With DFT-PBEsol, we obtain for ordered ZnS0.2Te0.8 (R3m, #160) a volume per atom of 26.1 Å³/atom.
Calculations on Co4Pt (I4/m) with DFT-HSE06 yield a volume per atom of 12.9 Å³/atom.
Calculations on K2MgGeS4 (I-42m, #121) with DFT-r2SCAN yield a volume per atom of 23.9 Å³/atom.
Calculations on SrCo2Pb2 (I4/mmm) with SevenNet-0 (machine-learned potential) (remark: doubtful: it relaxed to a cell whose proportions differ from the given one's by over 8%) yield a formation enthalpy of 0.17 eV per atom.
With DFT-PBEsol, we obtain for Sc3HfTi2P6 (C2/m, #12) (remark: without LO-TO splitting) a highest phonon wavenumber at q = 0 (without LO–TO splitting) of 378 cm-1.
Calculations on Sc2TiIr3 (P2/m, #10) with r2SCAN+SOC yield a near-Fermi-level density of states (DOS, window half-width ≈ 0.4 eV) of 0.520 states/eV per atom.
With DFT-PBEsol, we obtain for Ta3NbMo2 (P4/mmm) a formation enthalpy of -0.13 eV per atom.
Calculations on MgRuGa (Pmmm) with SG4 yield a bulk modulus of 109 GPa.
Calculations on InAlPAs (Pmm2, #25) (biaxial ε∥ = -1.2%, (010) plane) with PBEsol on HSE06 bands + spin-orbit coupling yield an isotropic average of the electron mobility at room temperature of 417.1 cm²/Vs, a 300 K electron mobility averaged within the strain plane of 464.5 cm²/Vs, a μn (300 K, normal to strain plane) of 322.5 cm²/Vs, a hole mobility μh at room temperature (averaged over directions) of 308.4 cm²/Vs, a hole mobility at room temperature averaged over directions in the strained plane of 433.3 cm²/Vs and a hole drift mobility perpendicular to the plane of strain (T = 300 K) of 58.58 cm²/Vs.
With HISS, we obtain for PdS2F (C2221, #20) a volume per atom of 16.4 Å³/atom.
With PET-OMat-S (machine-learned potential), we obtain for La4Ti3O12 (R-3, #148) ((11-20) biaxial strain, ε∥ = +2.4%, ε⊥ = 0) an energy relative to the unstrained structure of 13.83 meV per atom and a mean in-plane normal stress in the tension-positive convention of 6.788 GPa.
With DFT-r2SCAN, we obtain for CdAlSbSe (R3m, #160) a D_calc of 4.860 g/cm³, a mean nearest-neighbour (NN) spacing of 2.555 Å, a lattice constant a of 4.353 Å, a c of 21.25 Å and an average of the 4 shortest interatomic distances from the Sb site of 2.688 Å.
As measured, BP (F-43m) has a volume of 11.68 Å³/atom (diffraction). With r2SCAN+D3(BJ), we obtain for wurtzite boron phosphide a volume per atom of 11.5 Å³/atom.
Calculations on ordered Zr0.25Ti0.75Zn (P4mm, #99) with PET-MAD-S 1.6 (machine-learned potential) yield a lowest zone-centre optic mode frequency (negative when imaginary) of 79.58 cm-1.
With PBEsol+DMFT, we obtain for TiWAl (I4mm, #107) a maximum PM-phase persistent d-shell moment of 0.158 μ_B, a largest unscreened (instantaneous) d-shell local moment of 1.595 μ_B and a ratio of the quasiparticle effective mass to the band mass of 1.076.
With r2SCAN+rVV10, we obtain for Nb2BC (Amm2, #38) (keeping the V2BC lattice) a near-Fermi-level density of states (DOS, window half-width ≈ 0.2 eV) of 0.288 states/eV per atom and a mean magnitude of the group velocity on the Fermi surface of 7.833 10⁵ m/s.
With vdW-DF-cx, we obtain for ordered AlAs0.8Sb0.2 (R3m, #160) a computed electronic band gap of 0.58 eV.
Calculations on CsKPdBr4 (I-4m2, #119) with DFT-HSE06 yield a computed electronic band gap of 2.90 eV.
With DFT (LDA), we obtain for ordered InAs0.25Sb0.75 (R3m, #160) (remark: doubtful: it includes the strain energy of another functional's geometry) a formation enthalpy of -0.09 eV per atom.
Calculations on SrYRu2Ge2 (P4mm, #99) (keeping the SrCaRu2Ge2 lattice) with AM05 yield a near-Fermi-level density of states (DOS, window half-width ≈ 0.2 eV) of 0.696 states/eV per atom.
With Hartree-Fock, we obtain for chalcopyrite ZnGeAs2 (I-42d) (+2.4% biaxial strain in the (001) plane) an energy relative to the unstrained structure of 9.951 meV per atom and a mean in-plane normal stress in the tension-positive convention of 2.811 GPa.
With DFT-r2SCAN, we obtain for InGa2AlSb4 (Amm2, #38) an electron band mass of 0.04 m_0.
Calculations on Y2O2ClBr (P4mm, #99) with SOGGA yield a volume per atom of 17.7 Å³/atom.
Calculations on Zr4RhGa (I422, #97) with DFT-PBEsol yield a lowest zone-centre optic mode frequency (negative when imaginary) of 76.29 cm-1, a phonon-limited basal-plane resistivity at room temperature of 109.6 micro-ohm cm, a phonon-limited electrical resistivity ρc at room temperature of 39.75 micro-ohm cm, a dimensionless electron–phonon coupling λel-ph of 0.586 and an electron mean free path at room temperature of 2.427 nm.
With DFT-r2SCAN, we obtain for Mg2LiTlSe4 (Cm, #8) (remark: doubtful) a mean clamped-ion dielectric constant of 5.833 and a long-wavelength refractive index n∞ averaged over polarisation directions of 2.415.
Calculations on InAl3AsBi3 (Amm2, #38) (keeping the InAl3AsSb3 lattice) with DFT-PBEsol yield a computed electronic band gap of 0.00 eV.
When unstrained GeBi4Te7 (P-3m1) is measured, the band gap is 0.21 eV (electrical resistivity). With evGW0@PBEsol, we obtain for GeBi4Te7 (P-3m1) (-2.4% uniaxial strain along [11-20], other dimensions held) a computed electronic band gap of 0.71 eV.
With DFT-PBEsol, we obtain for BeCd2ZnTe4 (I-4) (remark: without LO-TO splitting) a highest phonon wavenumber at q = 0 (without LO–TO splitting) of 438 cm-1.
Calculations on Cd3Pt4Hg (I4/mmm) (on the lattice of Cd3Pt4Zn) with DFT-PBEsol yield a computed electronic band gap of 0.00 eV.
With vdW-DF3-opt2, we obtain for BaYZn4 (Immm) a volume per atom of 23.2 Å³/atom.
Calculations on Cd3HgSSe3 (Amm2) with MACE-MPA-0 (machine-learned potential) yield a bulk modulus of 40 GPa.
Calculations on Ga5AlPN5 (P3m1, #156) with r2SCAN+SOC yield a near-Fermi-level density of states (DOS, window half-width ≈ 0.4 eV) of 0.039 states/eV per atom.